We ran DFT (r2SCAN) on Ir2Ru (P-3m1, no. 164) and found that its density is 19.23 g/cm³, its energy above competing phases is 23 meV/atom, its cohesive energy is 6.87 eV/atom and its states at Fermi level is 0.89 per eV per atom. We ran r2SCAN+rVV10 on InS2Ta (P-6m2, no. 187) and found that its net moment is 0.00 μB/atom. When magnesium in an interstitial position in LuO9Ta3 (P21/m, no. 11) is calculated with r2SCAN, against HSE06's band edges, the defect's deepest level, from the nearer band edge is 0.27 eV. When S3Sb4Se3 (P21/m, no. 11) is calculated with r2SCAN+rVV10, the net moment is 0.00 μB/atom. When S3SbSc (R3m, no. 160) is calculated with hybrid DFT (HSE06), the calculated band gap is 1.69 eV. When the (001) surface of Fe14GeTi (Cmmm, no. 65) is calculated with RPBE, the adsorption energy of O by RPBE is -0.841 eV. When Cs2O12Te3Ti (R-3m, no. 166) is calculated with hybrid DFT (HSE06), the calculated least direct gap is 3.65 eV. When Al2Cu2STe3 (C2, no. 5) is calculated with r2SCAN+rVV10, without spin-orbit coupling, averaged at 300 K, over all directions, the mean hole mass is 0.49 mₑ. When AuCl4Tl (C2/c, no. 15) is calculated with r2SCAN+rVV10, the density is 5.56 g/cm³, the energy above competing phases is -43 meV/atom and the cohesive energy is 2.70 eV/atom. Experiment gives B2N4Sr3 (α, cubic, Im-3m) a density of 3.8 g/cm³ (calculated from X-ray cell). We ran DFT (r2SCAN) on B2N4Sr3 (Pm-3m, no. 221) and found that its density is 3.81 g/cm³, its energy above competing phases is 7 meV/atom and its cohesive energy is 5.38 eV/atom. When GaTb2Te (Cmcm, no. 63) is calculated with DFT (r2SCAN), the energy of the cheapest swap of two unlike atoms is 0.85 eV. When Cd3Se4Zn (P-43m, no. 215) is calculated with G₀W₀@r2SCAN (with r2SCAN's spin-orbit coupling added), the calculated least direct gap by G0W0 with spin-orbit coupling is 1.77 eV and the calculated excess of the least direct gap over the band gap by G0W0 with spin-orbit coupling is 0.00 eV. We ran r2SCAN with the RPA's correction on a neutral aluminum monovacancy in AlN and found that its energy of a vacancy of Al with the RPA's correction is 10.25 eV. When Ag8AlZn4 (C2/m, no. 12) (nonmagnetic calculation) is calculated with DFT (r2SCAN), the energy of formation is -0.02 eV/atom. We ran hybrid DFT (HSE06) on Sr2HoBiO6 (P21/c) (remark: 4f levels left out) and found that its calculated band gap is 3.77 eV. We ran hybrid DFT (HSE06) on Ge5S4Se (C2/m, no. 12) and found that its calculated least direct gap is 0.07 eV and its calculated band gap with spin-orbit coupling is 0.00 eV. When the (120) surface of MoTe4Ti4 (I4/m, no. 87) is calculated with DFT (r2SCAN), the surface energy is 0.32 J/m2. When grossular (Al2Ca3O12Si3) is calculated with an estimate of Ce³⁺'s light (PBEsol ΔSCF and a learned potential's force constants), the estimated Stokes shift of Ce³⁺ is 0.20 eV and the estimated width of each of Ce³⁺'s two emission bands at 300 K is 191 meV. We ran r2SCAN+rVV10 on NaSn2S3 (Immm) and found that its volume is 22.2 Å³/atom. When RuSb2Zr5 (Pbcn, no. 60) is calculated with DFT-PBEsol, the energy of formation is -0.64 eV/atom. When Er3In4Li (Im-3m, no. 229) is calculated with r2SCAN+rVV10, the volume is 24.3 Å³/atom. We ran DFT (r2SCAN) on the (10-11) surface of LaAlSi2 (P-3m1) and found that its work function is 3.63 eV. We ran rVV10 on 1T-ZrTe2 (P-3m1) and found that its volume is 31.6 Å³/atom. When ZnSnSbAs (Cc) is calculated with r2SCANh, the calculated band gap is 0.58 eV. When La7Cu16ScO32 (C2) is calculated with hybrid DFT (HSE06), the volume is 11.7 Å³/atom. When hydrogen in an interstitial position in CaO8Si3Zn (P-1, no. 2) is calculated with derived from the study of a defect (r2SCAN, against HSE06's band edges), and from the study of self-trapping (r2SCAN, with the carrier's self-interaction removed), the cost of replacing a hole by a proton is -1.24 eV. We ran DFT (r2SCAN) on Gd8Nb7O32P (C2, no. 5) and found that its shear modulus is 47 GPa and its Young's modulus is 128 GPa. We ran DFT (r2SCAN) on MgTi5N6 (C2/m) and found that its shear modulus is 201 GPa and its Young's modulus is 485 GPa. We ran r2SCAN+rVV10 on FeGe8Sn23Te32 (Cm, no. 8) and found that its largest atomic moment is 3.41 μB, its magnetisation is 0.00 T and its lead of parallel spins over the best other order is -10 meV per magnetic atom. In experiments on CCdO3 (R-3c), the bulk modulus is 97 GPa (calcite structure, powder, 300 K, high-pressure energy-dispersive XRD). When otavite (CCdO3) (R-3c, no. 167) is calculated with r2SCAN+rVV10, the bulk modulus is 111 GPa. When NbRu2Si (Fm-3m, no. 225) is calculated with DFT (r2SCAN), the volume is 14.2 Å³/atom. When the (01-11) surface of U2O2Se (P-3m1) is calculated with DFT (r2SCAN) (remark: on (01−11), next to U), the barrier to splitting adsorbed H2 in r2SCAN is 0.91 eV, the barrier to splitting gaseous H2 in r2SCAN is 0.801 eV, the energy of H2's fragments side by side in r2SCAN is -0.31 eV and the transition-state energy for splitting H2 in r2SCAN is 0.80 eV.